Calculated properties

crystal, symmetry, case, functional, V/N [Å³ per atom], experiment
tetragonal SrPtGe3, #107, under 5 GPa pressure, SevenNet-0 (machine-learned potential), 20, -
tetragonal Sc2PN, #123, under 3 GPa pressure, r2SCAN meta-GGA, 15, -
tetragonal PtTe3, #123, -, PET-OMAD-S (machine-learned potential), 25, -
rhombohedral In7PAs6, #160, -, HISS+SOC, 27, -
monoclinic InTaO4, #12, -, HSE06 hybrid DFT, 14, InTaO4 (P2/c): volume = 11.98 Å³/atom (diffraction)
monoclinic ordered Sn0.5Si0.125Ge0.375, #8, -, SevenNet-0+D3(BJ) (machine-learned potential), 28, -
Al2CO, I-42d, -, r2SCAN meta-GGA, 11, -
monoclinic CaTlSbBr2Cl4, #5, -, GGA-PBEsol, 33, -